Experiment gives CuInO2 (R-3m) a volume of 13.60 Å³/atom (diffraction). When 2H-CuInO2 is calculated with PBEsol+U, the volume per atom is 13.6 Å³ per atom.